Relaxed structures from a DFT study of Ag on Mo's site in MoS2 (R3m)

They can include metastable forms and reference structures, such as a clean host or a free molecule. Learned potentials proposed many of the starting structures, and made any amorphous part.

A periodic cell (AgMo15S32, charge -3), relaxed in r2SCAN+rVV10 with forces of up to 0.12 eV/Å left:
48
Lattice="6.3508 -3.6667 -6.1949 0 7.3333 -6.1949 6.3508 3.6667 6.1949" pbc="T T T"
S 6.32 -1.579 -7.809
S 4.773 0.995 -7.778
S 7.95 0.976 -7.763
S 3.234 3.636 -7.77
S 6.37 3.685 -7.781
S 1.775 6.246 -7.814
S 11.019 6.339 -7.779
S 4.801 6.408 -7.751
Mo 4.757 -0.79 -6.2
Mo 7.899 -0.828 -6.196
Mo 3.212 1.849 -6.2
Mo 9.523 1.846 -6.197
Mo 6.359 1.883 -6.203
Mo 1.686 4.505 -6.191
Mo 4.806 4.569 -6.201
Mo 7.929 4.583 -6.202
Mo 11.073 4.557 -6.195
Mo 3.212 7.263 -6.191
Mo 9.499 7.309 -6.2
S 6.316 -1.55 -4.558
S 4.775 0.996 -4.623
S 7.944 0.98 -4.632
S 3.245 3.629 -4.622
S 6.372 3.688 -4.627
S 9.509 3.656 -4.636
S 1.779 6.249 -4.562
S 11.013 6.344 -4.611
S 4.809 6.404 -4.637
S 7.933 6.414 -4.639
S 7.93 -0.918 -1.561
S 6.347 1.834 -1.553
S 4.769 4.573 -1.552
S 7.943 4.584 -1.553
S 3.166 7.322 -1.561
S 3.125 1.808 -1.527
S 9.556 1.829 -1.54
S 6.361 7.346 -1.53
Mo 6.363 0.004 -0.002
Ag 0.238 0.163 0.015
Mo 4.747 2.735 0
Mo 7.944 2.746 -0.003
Mo 6.353 5.494 0.005
S 3.127 1.812 1.529
S 9.558 1.827 1.526
S 6.358 7.351 1.532
S 6.35 1.836 1.551
S 4.765 4.569 1.558
S 7.949 4.578 1.555

A periodic cell (AgMo15S32, charge -3, atomic moments summing to 1.7 μB), relaxed in r2SCAN+rVV10:
48
Lattice="6.3508 -3.6667 -6.1949 0 7.3333 -6.1949 6.3508 3.6667 6.1949" pbc="T T T"
S 6.35 -1.557 -7.854
S 4.763 0.971 -7.77
S 7.943 0.97 -7.769
S 6.354 3.68 -7.783
S 1.681 6.325 -7.768
S 11.033 6.333 -7.764
S 4.785 6.403 -7.76
S 7.923 6.402 -7.76
Ag 6.383 -3.436 -6.163
Mo 4.782 -0.823 -6.198
Mo 7.923 -0.824 -6.197
Mo 3.191 1.844 -6.208
Mo 9.515 1.846 -6.209
Mo 6.353 1.876 -6.211
Mo 4.783 4.572 -6.207
Mo 7.925 4.573 -6.207
Mo 3.213 7.272 -6.192
Mo 6.354 7.32 -6.199
Mo 9.494 7.274 -6.192
S 4.763 0.982 -4.641
S 7.944 0.983 -4.642
S 3.207 3.64 -4.636
S 9.502 3.642 -4.637
S 6.354 3.681 -4.639
S 1.72 6.294 -4.579
S 11.004 6.307 -4.592
S 4.791 6.391 -4.635
S 7.916 6.391 -4.634
S 6.353 -1.528 -4.522
S 6.353 1.821 -1.555
S 4.763 4.559 -1.561
S 7.942 4.559 -1.56
S 3.16 7.317 -1.576
S 9.547 7.314 -1.576
S 3.135 1.806 -1.529
S 9.57 1.806 -1.529
S 6.353 7.312 -1.546
Mo 4.753 2.729 -0.003
Mo 7.952 2.73 -0.003
Mo 6.352 5.475 -0.004
Mo 4.729 8.174 0
Mo 7.98 8.17 0.002
S 3.138 1.812 1.527
S 9.569 1.812 1.527
S 4.758 4.562 1.55
S 6.353 7.312 1.534
S 6.352 1.824 1.55
S 7.946 4.562 1.551

A periodic cell (AgMo15S32, charge -1), relaxed in r2SCAN+rVV10 with forces of up to 0.13 eV/Å left:
48
Lattice="6.3508 -3.6667 -6.1949 0 7.3333 -6.1949 6.3508 3.6667 6.1949" pbc="T T T"
S 6.352 -1.603 -7.757
S 6.352 3.673 -7.774
S 1.671 6.334 -7.762
S 11.035 6.336 -7.759
S 4.759 0.948 -7.728
S 7.947 0.948 -7.728
S 4.78 6.409 -7.747
S 7.925 6.409 -7.746
Mo 6.352 1.88 -6.187
Mo 4.776 4.572 -6.206
Mo 7.929 4.573 -6.206
Mo 3.182 7.243 -6.185
Mo 9.521 7.244 -6.184
Mo 6.352 7.329 -6.18
Mo 4.805 -0.837 -6.137
Mo 7.899 -0.838 -6.139
Ag 6.352 -3.368 -5.835
S 3.175 3.653 -4.652
S 9.53 3.652 -4.652
S 4.74 1.014 -4.622
S 7.965 1.013 -4.623
S 6.352 3.691 -4.629
S 1.676 6.303 -4.605
S 11.024 6.302 -4.603
S 4.787 6.386 -4.629
S 7.916 6.386 -4.628
S 6.352 -1.395 -4.396
S 4.76 4.53 -1.562
S 7.945 4.531 -1.561
S 3.158 7.302 -1.579
S 6.351 7.272 -1.589
S 9.547 7.301 -1.58
S 3.108 1.804 -1.497
S 6.352 1.817 -1.54
S 9.595 1.804 -1.496
Mo 4.75 2.718 0.016
Mo 7.953 2.719 0.017
Mo 3.187 5.505 -0.007
Mo 6.352 5.454 -0.015
Mo 9.518 5.506 -0.007
Mo 4.76 8.175 -0.039
Mo 7.944 8.175 -0.039
S 6.352 7.287 1.518
S 3.144 1.802 1.562
S 6.352 1.82 1.574
S 9.559 1.802 1.563
S 4.769 4.554 1.559
S 7.935 4.555 1.559

A periodic cell (AgMo15S32, charge -1, atomic moments summing to 1.7 μB), relaxed in r2SCAN+rVV10 with forces of up to 0.11 eV/Å left:
48
Lattice="6.3508 -3.6667 -6.1949 0 7.3333 -6.1949 6.3508 3.6667 6.1949" pbc="T T T"
S 6.356 -1.598 -7.828
S 4.758 0.965 -7.758
S 7.951 0.966 -7.759
S 6.354 3.67 -7.774
S 1.776 6.31 -7.816
S 10.933 6.308 -7.812
S 3.201 3.643 -7.749
S 9.506 3.643 -7.748
Mo 4.786 -0.848 -6.192
Mo 7.926 -0.846 -6.194
Mo 3.182 1.835 -6.192
Mo 9.526 1.835 -6.192
Mo 6.354 1.866 -6.201
Mo 1.651 4.571 -6.177
Mo 4.792 4.576 -6.198
Mo 7.915 4.575 -6.198
Mo 11.056 4.569 -6.176
Mo 3.231 7.293 -6.196
Mo 9.478 7.29 -6.192
S 6.357 -1.652 -4.608
S 4.764 0.963 -4.634
S 7.946 0.963 -4.634
S 3.216 3.642 -4.633
S 9.491 3.641 -4.632
S 6.353 3.673 -4.628
S 1.765 6.317 -4.574
S 10.937 6.311 -4.566
S 4.801 6.405 -4.633
S 7.906 6.404 -4.631
S 4.808 -0.925 -1.564
S 7.902 -0.926 -1.562
S 6.356 1.842 -1.554
S 3.16 1.829 -1.536
S 9.551 1.827 -1.534
S 4.776 4.583 -1.548
S 7.934 4.581 -1.548
S 6.354 7.355 -1.523
Mo 6.354 0.008 -0.003
Mo 4.764 2.749 0.004
Mo 7.947 2.748 0.006
Mo 6.355 5.504 0.012
S 3.152 1.822 1.536
S 9.559 1.821 1.538
S 6.354 7.362 1.549
S 6.355 1.837 1.56
S 4.771 4.578 1.567
S 7.939 4.579 1.568
Ag 6.349 3.664 5.984

A periodic cell (AgMo15S32, charge -1, atomic moments summing to 3.3 μB), relaxed in r2SCAN+rVV10 with forces of up to 0.14 eV/Å left:
48
Lattice="6.3508 -3.6667 -6.1949 0 7.3333 -6.1949 6.3508 3.6667 6.1949" pbc="T T T"
S 6.351 -1.66 -7.8
S 4.756 0.962 -7.752
S 7.947 0.962 -7.752
S 6.351 3.673 -7.755
S 4.799 6.405 -7.753
S 7.904 6.404 -7.754
S 3.194 3.663 -7.741
S 9.509 3.664 -7.741
S 1.711 6.369 -7.746
S 10.996 6.371 -7.744
Mo 4.771 -0.851 -6.202
Mo 7.933 -0.851 -6.202
Mo 3.18 1.846 -6.186
Mo 9.523 1.846 -6.186
Mo 6.351 1.86 -6.193
Mo 1.645 4.551 -6.161
Mo 4.785 4.582 -6.184
Mo 7.918 4.582 -6.184
Mo 11.059 4.552 -6.162
Mo 3.257 7.31 -6.173
Mo 6.352 7.337 -6.186
Mo 9.446 7.309 -6.174
S 6.352 -1.699 -4.624
S 4.762 0.951 -4.632
S 7.942 0.952 -4.632
S 3.216 3.646 -4.611
S 9.487 3.646 -4.612
S 6.352 3.668 -4.621
S 4.814 6.402 -4.608
S 7.89 6.402 -4.608
S 1.781 6.33 -4.531
S 10.925 6.331 -4.533
S 3.163 1.827 -1.53
S 6.352 1.841 -1.547
S 9.54 1.827 -1.53
S 4.771 4.589 -1.543
S 7.933 4.589 -1.543
S 6.352 7.356 -1.511
Mo 4.763 2.756 0.009
Mo 7.94 2.756 0.01
Mo 6.352 5.505 0.021
Ag 6.359 10.764 0.125
S 3.157 1.841 1.546
S 9.547 1.84 1.546
S 6.352 1.842 1.566
S 4.763 4.584 1.57
S 7.94 4.584 1.571
S 6.352 7.342 1.568

A periodic cell (AgMo15S32, charge +1), relaxed in r2SCAN+rVV10:
48
Lattice="6.3508 -3.6667 -6.1949 0 7.3333 -6.1949 6.3508 3.6667 6.1949" pbc="T T T"
S 6.35 -1.59 -7.87
S 4.746 0.963 -7.757
S 6.35 3.666 -7.772
S 1.788 6.305 -7.85
S 10.915 6.307 -7.85
S 3.195 3.638 -7.746
S 9.506 3.638 -7.746
Mo 4.795 -0.869 -6.209
Mo 7.908 -0.87 -6.21
Mo 6.352 1.858 -6.203
Mo 1.643 4.593 -6.188
Mo 4.788 4.573 -6.199
Mo 7.915 4.573 -6.2
Mo 11.06 4.593 -6.189
Mo 3.216 7.281 -6.208
Mo 9.488 7.281 -6.21
S 7.949 0.944 -4.65
S 6.352 -1.702 -4.636
S 4.754 0.943 -4.649
S 3.201 3.639 -4.646
S 9.501 3.638 -4.646
S 6.352 3.666 -4.633
S 1.749 6.33 -4.588
S 10.955 6.329 -4.589
S 4.796 6.409 -4.64
S 7.908 6.408 -4.64
S 4.809 -0.927 -1.569
S 7.892 -0.927 -1.568
S 6.351 1.842 -1.561
S 9.539 1.828 -1.55
S 1.604 4.63 -1.562
S 4.775 4.58 -1.556
S 7.927 4.58 -1.555
S 3.162 1.827 -1.55
S 6.351 7.353 -1.537
Mo 6.352 0.009 -0.008
Mo 4.759 2.745 -0.003
Mo 7.944 2.745 -0.002
Mo 3.185 5.493 -0.002
Mo 6.352 5.508 0.003
Mo 9.519 5.493 -0.001
S 3.145 1.815 1.527
S 9.558 1.814 1.526
S 6.351 7.368 1.54
S 6.351 1.837 1.555
S 4.774 4.574 1.563
S 7.929 4.574 1.563
Ag 6.353 3.675 5.818

A periodic cell (AgMo15S32, charge +1, atomic moments summing to 1.6 μB), relaxed in r2SCAN+rVV10 with forces of up to 0.20 eV/Å left:
48
Lattice="6.3508 -3.6667 -6.1949 0 7.3333 -6.1949 6.3508 3.6667 6.1949" pbc="T T T"
S 6.342 -1.686 -7.79
S 3.207 3.641 -7.754
S 6.359 3.668 -7.765
S 9.505 3.659 -7.752
S 1.793 6.31 -7.848
S 10.998 6.372 -7.778
S 4.752 0.947 -7.749
S 7.947 0.957 -7.747
Mo 4.759 -0.868 -6.19
Mo 7.894 -0.868 -6.196
Mo 6.351 1.857 -6.195
Mo 1.656 4.574 -6.201
Mo 4.793 4.578 -6.201
Mo 7.923 4.587 -6.197
Mo 11.053 4.601 -6.197
Ag 0.133 7.151 -6.229
Mo 3.241 7.29 -6.211
Mo 9.467 7.332 -6.188
S 6.346 -1.699 -4.611
S 4.753 0.951 -4.635
S 7.949 0.956 -4.64
S 3.208 3.645 -4.641
S 6.356 3.672 -4.633
S 9.502 3.658 -4.636
S 1.781 6.318 -4.574
S 4.808 6.406 -4.632
S 7.9 6.416 -4.626
S 10.98 6.363 -4.591
S 4.818 -0.927 -1.575
S 7.911 -0.913 -1.567
S 6.34 1.85 -1.56
S 4.765 4.59 -1.559
S 7.923 4.59 -1.556
S 3.147 1.829 -1.547
S 9.525 1.846 -1.542
S 6.348 7.362 -1.543
Mo 6.35 0.015 -0.004
Mo 4.748 2.755 -0.004
Mo 7.927 2.759 0.002
Mo 3.182 5.509 0
Mo 6.344 5.515 0
Mo 9.522 5.498 0
S 3.149 1.821 1.531
S 9.525 1.847 1.55
S 6.352 7.368 1.536
S 6.335 1.847 1.557
S 4.766 4.586 1.559
S 7.921 4.592 1.561

A periodic cell (AgMo15S32, charge +1, atomic moments summing to 3.1 μB), relaxed in r2SCAN+rVV10 with forces of up to 0.12 eV/Å left:
48
Lattice="6.3508 -3.6667 -6.1949 0 7.3333 -6.1949 6.3508 3.6667 6.1949" pbc="T T T"
S 6.347 -1.682 -7.791
S 6.352 3.661 -7.777
S 1.731 6.334 -7.813
S 10.977 6.342 -7.809
Mo 4.751 -0.854 -6.209
Mo 7.946 -0.857 -6.21
Mo 6.351 1.848 -6.208
Mo 1.635 4.549 -6.214
Mo 4.781 4.575 -6.213
Mo 7.923 4.576 -6.213
Mo 11.07 4.552 -6.214
Mo 3.241 7.306 -6.216
Mo 9.46 7.31 -6.214
S 6.349 -1.699 -4.636
S 4.759 0.949 -4.641
S 7.943 0.947 -4.643
S 3.201 3.65 -4.647
S 6.352 3.668 -4.645
S 9.504 3.652 -4.649
S 1.716 6.346 -4.631
S 4.798 6.403 -4.644
S 7.905 6.403 -4.644
S 10.99 6.352 -4.63
S 4.803 -0.93 -1.586
S 7.902 -0.929 -1.586
S 3.17 1.834 -1.562
S 6.35 1.842 -1.574
S 9.529 1.836 -1.561
S 1.595 4.614 -1.575
S 4.769 4.578 -1.569
S 7.932 4.578 -1.568
S 11.107 4.615 -1.576
S 3.154 7.311 -1.575
S 6.351 7.333 -1.562
S 9.551 7.308 -1.576
Mo 6.351 0.01 -0.016
Mo 4.765 2.748 -0.013
Mo 7.934 2.749 -0.011
Mo 3.179 5.497 -0.012
Mo 6.351 5.497 -0.012
Mo 9.524 5.497 -0.011
S 3.169 1.829 1.531
S 6.349 1.839 1.549
S 9.529 1.831 1.533
S 4.77 4.579 1.548
S 7.931 4.58 1.549
S 6.351 7.341 1.529
Ag 6.362 3.661 6.153

A periodic cell (AgMo15S32, charge +3), relaxed in r2SCAN+rVV10 with forces of up to 0.19 eV/Å left:
48
Lattice="6.3508 -3.6667 -6.1949 0 7.3333 -6.1949 6.3508 3.6667 6.1949" pbc="T T T"
S 6.373 -1.65 -7.815
S 4.762 0.946 -7.754
S 6.358 3.671 -7.757
S 1.733 6.35 -7.809
S 3.193 3.656 -7.75
S 9.523 3.659 -7.725
S 7.905 6.406 -7.748
S 11.001 6.366 -7.739
Mo 4.765 -0.863 -6.204
Mo 6.36 1.851 -6.197
Mo 1.629 4.561 -6.196
Mo 4.78 4.591 -6.197
Mo 7.92 4.578 -6.179
Mo 9.485 7.294 -6.179
Mo 11.07 4.591 -6.14
S 6.37 -1.719 -4.656
S 1.687 6.39 -4.651
S 4.767 0.94 -4.643
S 7.961 0.948 -4.635
S 9.491 3.627 -4.618
S 3.197 3.663 -4.64
S 6.344 3.667 -4.625
S 4.794 6.413 -4.62
S 7.89 6.41 -4.614
S 10.942 6.316 -4.542
S 4.826 -0.929 -1.59
S 6.377 1.846 -1.567
S 3.208 1.853 -1.573
S 1.62 4.647 -1.574
S 4.794 4.59 -1.563
S 7.938 4.582 -1.555
S 9.54 1.82 -1.547
S 6.338 7.352 -1.528
Ag 0.283 0.134 -0.077
Mo 3.271 -0.017 -0.029
Mo 6.346 0.02 0.001
Mo 7.957 2.748 0.002
Mo 1.617 2.826 -0.027
Mo 4.792 2.759 -0.009
Mo 3.205 5.493 0.005
Mo 6.361 5.512 0.009
Mo 9.52 5.502 0
S 3.192 1.844 1.529
S 6.366 1.85 1.564
S 9.544 1.831 1.557
S 4.79 4.577 1.568
S 7.944 4.582 1.563
S 6.36 7.338 1.571

A periodic cell (AgMo15S32, charge -2, atomic moments summing to 0.8 μB), relaxed in r2SCAN+rVV10 with forces of up to 0.19 eV/Å left:
48
Lattice="6.3508 -3.6667 -6.1949 0 7.3333 -6.1949 6.3508 3.6667 6.1949" pbc="T T T"
S 6.352 3.675 -7.777
S 1.681 6.316 -7.754
S 11.025 6.32 -7.755
S 6.35 -1.618 -7.747
S 4.764 0.954 -7.744
S 7.941 0.954 -7.743
S 4.78 6.412 -7.744
S 7.927 6.413 -7.743
Mo 3.183 1.838 -6.202
Mo 9.523 1.838 -6.202
Mo 6.352 1.877 -6.192
Mo 4.782 4.57 -6.205
Mo 7.923 4.571 -6.205
Mo 3.19 7.26 -6.183
Mo 6.352 7.329 -6.182
Mo 9.513 7.264 -6.182
Mo 4.79 -0.824 -6.147
Mo 7.909 -0.827 -6.149
Ag 6.354 -3.412 -5.874
S 4.751 1.01 -4.616
S 7.955 1.008 -4.619
S 3.197 3.644 -4.643
S 9.51 3.646 -4.645
S 6.353 3.688 -4.63
S 1.716 6.274 -4.582
S 10.988 6.277 -4.579
S 4.787 6.391 -4.631
S 7.918 6.391 -4.63
S 6.351 -1.441 -4.434
S 4.76 4.543 -1.557
S 7.944 4.544 -1.556
S 3.148 7.302 -1.578
S 6.352 7.299 -1.568
S 9.558 7.299 -1.579
S 3.114 1.808 -1.503
S 6.351 1.82 -1.541
S 9.586 1.81 -1.502
Mo 4.751 2.723 0.014
Mo 7.951 2.724 0.015
Mo 6.351 5.466 -0.01
Mo 4.729 8.177 -0.026
Mo 7.979 8.174 -0.025
S 6.352 7.309 1.519
S 3.144 1.806 1.558
S 6.35 1.823 1.571
S 9.556 1.808 1.559
S 4.766 4.561 1.558
S 7.938 4.563 1.558

A periodic cell (AgMo15S32, charge -2, atomic moments summing to 2.4 μB), relaxed in r2SCAN+rVV10 with forces of up to 0.16 eV/Å left:
48
Lattice="6.3508 -3.6667 -6.1949 0 7.3333 -6.1949 6.3508 3.6667 6.1949" pbc="T T T"
S 6.347 -1.601 -7.816
S 4.766 0.971 -7.768
S 7.949 0.975 -7.765
S 3.204 3.649 -7.772
S 6.356 3.679 -7.771
S 1.697 6.317 -7.782
S 11.052 6.364 -7.752
Mo 4.759 -0.813 -6.191
Mo 7.945 -0.813 -6.191
Mo 3.194 1.85 -6.2
Mo 9.522 1.848 -6.199
Mo 6.355 1.871 -6.202
Mo 4.783 4.58 -6.202
Mo 7.93 4.581 -6.202
Mo 3.244 7.289 -6.187
Mo 6.357 7.329 -6.195
Mo 9.496 7.282 -6.194
S 6.349 -1.584 -4.56
S 4.768 0.979 -4.627
S 7.947 0.984 -4.629
S 3.203 3.655 -4.631
S 6.357 3.681 -4.637
S 9.511 3.654 -4.637
S 1.706 6.324 -4.593
S 11.042 6.347 -4.627
S 4.803 6.397 -4.627
S 7.923 6.399 -4.631
S 4.796 -0.926 -1.567
S 7.924 -0.926 -1.565
S 6.36 1.831 -1.553
S 4.768 4.57 -1.553
S 7.948 4.568 -1.551
S 3.165 7.322 -1.568
S 6.352 7.313 -1.551
S 3.16 1.826 -1.528
S 9.563 1.818 -1.53
Ag 0.289 0.232 -0.013
Mo 4.768 2.742 0.003
Mo 7.952 2.737 0.003
Mo 6.356 5.485 -0.001
Mo 4.74 8.198 -0.001
Mo 7.979 8.165 -0.008
S 3.162 1.829 1.539
S 9.563 1.815 1.535
S 6.354 7.322 1.538
S 6.36 1.831 1.558
S 4.766 4.574 1.557
S 7.95 4.571 1.555

A periodic cell (AgMo15S32, atomic moments summing to 0.9 μB), relaxed in r2SCAN+rVV10 with forces of up to 0.14 eV/Å left:
48
Lattice="6.3508 -3.6667 -6.1949 0 7.3333 -6.1949 6.3508 3.6667 6.1949" pbc="T T T"
S 6.351 -1.51 -7.907
S 4.743 0.978 -7.767
S 6.351 3.672 -7.779
S 1.735 6.314 -7.809
S 10.965 6.313 -7.812
S 4.8 6.4 -7.766
S 7.902 6.399 -7.765
Mo 4.795 -0.857 -6.222
Mo 7.908 -0.858 -6.224
Mo 6.351 1.865 -6.212
Mo 1.619 4.549 -6.179
Mo 11.084 4.549 -6.179
Mo 4.783 4.573 -6.202
Mo 7.92 4.573 -6.202
Mo 3.206 7.266 -6.201
Mo 9.497 7.265 -6.203
S 4.754 0.952 -4.658
S 7.949 0.951 -4.659
S 6.352 -1.628 -4.613
S 3.203 3.637 -4.638
S 9.5 3.637 -4.639
S 6.352 3.668 -4.636
S 1.727 6.326 -4.599
S 10.974 6.323 -4.597
S 4.795 6.401 -4.639
S 7.909 6.4 -4.64
S 3.157 1.813 -1.551
S 6.352 1.832 -1.567
S 9.546 1.814 -1.551
S 1.61 4.645 -1.572
S 4.774 4.565 -1.56
S 7.93 4.564 -1.559
S 3.166 7.311 -1.557
S 9.537 7.31 -1.558
S 6.351 7.318 -1.539
Mo 6.351 0.005 -0.012
Mo 4.758 2.735 -0.007
Mo 7.946 2.735 -0.006
Mo 3.187 5.498 -0.006
Mo 6.352 5.481 0.005
Mo 9.517 5.498 -0.005
S 3.136 1.812 1.521
S 9.568 1.81 1.52
S 6.352 1.828 1.552
S 4.767 4.557 1.562
S 7.936 4.557 1.562
S 6.351 7.324 1.554
Ag 6.346 3.811 5.87

A periodic cell (AgMo15S32, atomic moments summing to 2.5 μB), relaxed in r2SCAN+rVV10 with forces of up to 0.13 eV/Å left:
48
Lattice="6.3508 -3.6667 -6.1949 0 7.3333 -6.1949 6.3508 3.6667 6.1949" pbc="T T T"
S 6.352 -1.64 -7.795
S 6.351 3.674 -7.753
S 1.74 6.341 -7.771
S 10.965 6.342 -7.771
S 4.752 0.97 -7.741
S 7.951 0.97 -7.742
S 3.197 3.654 -7.736
S 9.507 3.655 -7.737
S 4.803 6.407 -7.747
S 7.9 6.407 -7.747
Mo 4.784 -0.852 -6.195
Mo 7.919 -0.853 -6.196
Mo 3.172 1.843 -6.177
Mo 9.532 1.843 -6.178
Mo 6.352 1.866 -6.184
Mo 1.639 4.558 -6.17
Mo 4.788 4.581 -6.18
Mo 7.916 4.581 -6.181
Mo 11.064 4.559 -6.171
Mo 3.24 7.301 -6.176
Mo 9.463 7.301 -6.178
S 6.352 -1.674 -4.613
S 4.759 0.957 -4.625
S 7.945 0.958 -4.626
S 3.209 3.65 -4.612
S 9.495 3.65 -4.613
S 6.352 3.673 -4.612
S 1.767 6.333 -4.554
S 10.937 6.332 -4.555
S 4.809 6.405 -4.609
S 7.895 6.405 -4.609
S 3.159 1.827 -1.529
S 6.352 1.844 -1.544
S 9.545 1.828 -1.528
S 4.773 4.583 -1.539
S 7.932 4.582 -1.538
S 6.352 7.343 -1.517
Mo 6.352 0.013 0.014
Mo 4.762 2.751 0.015
Mo 7.942 2.751 0.016
Mo 6.352 5.5 0.024
Ag 6.356 10.793 0.055
S 3.152 1.835 1.551
S 6.352 1.844 1.574
S 9.552 1.834 1.55
S 4.767 4.578 1.579
S 7.937 4.578 1.579
S 6.351 7.342 1.567

A periodic cell (AgMo15S32, atomic moments summing to 4 μB), relaxed in r2SCAN+rVV10 with forces of up to 0.12 eV/Å left:
48
Lattice="6.3508 -3.6667 -6.1949 0 7.3333 -6.1949 6.3508 3.6667 6.1949" pbc="T T T"
S 6.351 -1.703 -7.794
S 6.351 3.661 -7.776
S 1.708 6.352 -7.795
S 10.995 6.353 -7.796
Mo 4.743 -0.854 -6.211
Mo 7.96 -0.854 -6.212
Mo 6.351 1.844 -6.213
Mo 1.639 4.538 -6.211
Mo 11.064 4.538 -6.212
Mo 4.779 4.576 -6.213
Mo 7.924 4.576 -6.214
Mo 3.253 7.315 -6.211
Mo 9.45 7.315 -6.211
S 6.351 3.662 -4.651
S 6.352 -1.702 -4.629
S 4.761 0.944 -4.645
S 7.942 0.945 -4.646
S 3.203 3.65 -4.645
S 9.5 3.65 -4.645
S 1.712 6.352 -4.624
S 4.798 6.399 -4.64
S 7.905 6.399 -4.64
S 10.991 6.351 -4.623
S 4.798 -0.933 -1.588
S 7.905 -0.933 -1.588
S 3.176 1.833 -1.561
S 6.351 1.836 -1.573
S 9.527 1.833 -1.56
S 1.592 4.61 -1.582
S 4.768 4.582 -1.572
S 7.935 4.582 -1.571
S 11.11 4.61 -1.581
S 3.151 7.316 -1.583
S 6.352 7.34 -1.56
S 9.552 7.315 -1.583
Mo 6.351 -0.003 -0.017
Mo 4.768 2.752 -0.016
Mo 7.935 2.752 -0.015
Mo 3.172 5.503 -0.017
Mo 6.351 5.5 -0.016
Mo 9.53 5.503 -0.017
S 3.176 1.833 1.529
S 6.351 1.836 1.541
S 9.527 1.833 1.529
S 4.766 4.583 1.541
S 7.936 4.583 1.541
S 6.351 7.34 1.527
Ag 6.35 3.668 6.184

A periodic cell (AgMo15S32, charge +2, atomic moments summing to 0.7 μB), relaxed in r2SCAN+rVV10:
48
Lattice="6.3508 -3.6667 -6.1949 0 7.3333 -6.1949 6.3508 3.6667 6.1949" pbc="T T T"
S 1.769 6.326 -7.863
S 10.94 6.331 -7.851
S 6.351 -1.662 -7.804
S 4.751 0.948 -7.751
S 6.351 3.664 -7.783
Mo 4.795 -0.865 -6.184
Mo 7.91 -0.865 -6.19
Mo 6.352 1.861 -6.204
Mo 1.64 4.576 -6.237
Mo 4.784 4.579 -6.219
Mo 7.919 4.579 -6.217
Mo 11.063 4.577 -6.236
Mo 3.23 7.293 -6.228
Mo 9.474 7.291 -6.218
S 3.189 3.66 -4.663
S 9.513 3.658 -4.662
S 6.353 -1.649 -4.584
S 4.746 0.965 -4.647
S 7.958 0.963 -4.649
S 6.35 3.677 -4.646
S 1.706 6.36 -4.647
S 4.795 6.405 -4.648
S 7.902 6.403 -4.645
S 10.987 6.353 -4.634
S 4.812 -0.924 -1.593
S 7.893 -0.924 -1.589
S 3.155 1.835 -1.555
S 6.353 1.848 -1.572
S 1.6 4.618 -1.559
S 4.77 4.575 -1.574
S 7.933 4.573 -1.572
S 3.145 7.305 -1.583
S 6.35 7.333 -1.582
S 9.556 7.304 -1.584
S 9.55 1.832 -1.549
Ag 6.363 10.867 -0.202
Mo 6.351 0.013 -0.019
Mo 4.76 2.748 -0.012
Mo 7.945 2.747 -0.009
Mo 3.191 5.501 -0.013
Mo 6.352 5.503 -0.022
Mo 9.513 5.501 -0.013
S 3.158 1.819 1.528
S 6.351 1.84 1.548
S 9.545 1.819 1.534
S 4.778 4.58 1.547
S 7.925 4.581 1.549
S 6.351 7.359 1.508

A periodic cell (AgMo15S32, charge +2, atomic moments summing to 2.3 μB), relaxed in r2SCAN+rVV10 with forces of up to 0.16 eV/Å left:
48
Lattice="6.3508 -3.6667 -6.1949 0 7.3333 -6.1949 6.3508 3.6667 6.1949" pbc="T T T"
S 6.352 -1.732 -7.759
S 6.351 3.658 -7.773
S 1.754 6.332 -7.825
S 10.945 6.329 -7.826
Mo 4.753 -0.87 -6.202
Mo 7.955 -0.871 -6.204
Mo 6.352 1.843 -6.203
Mo 1.65 4.579 -6.216
Mo 4.781 4.58 -6.212
Mo 7.921 4.579 -6.213
Mo 11.053 4.578 -6.218
S 6.354 -1.742 -4.652
S 3.202 3.651 -4.65
S 9.5 3.65 -4.652
S 4.756 0.942 -4.64
S 7.948 0.941 -4.642
S 6.351 3.668 -4.646
S 1.742 6.347 -4.622
S 10.95 6.339 -4.614
S 4.801 6.409 -4.642
S 7.899 6.407 -4.641
S 4.806 -0.926 -1.592
S 7.896 -0.927 -1.592
S 3.183 1.842 -1.57
S 9.524 1.839 -1.567
S 6.354 1.85 -1.575
S 1.596 4.606 -1.57
S 4.774 4.589 -1.572
S 7.931 4.588 -1.57
S 11.107 4.606 -1.568
S 3.146 7.306 -1.574
S 9.555 7.307 -1.573
S 6.352 7.356 -1.564
Ag 6.342 10.911 -0.05
Mo 3.253 -0.004 -0.025
Mo 6.351 0.015 -0.019
Mo 9.449 -0.008 -0.022
Mo 4.768 2.758 -0.014
Mo 7.939 2.757 -0.013
Mo 3.183 5.495 -0.01
Mo 6.352 5.514 -0.016
Mo 9.519 5.496 -0.009
S 3.186 1.834 1.538
S 6.352 1.845 1.545
S 9.52 1.832 1.54
S 4.778 4.59 1.548
S 7.926 4.59 1.549
S 6.35 7.364 1.524
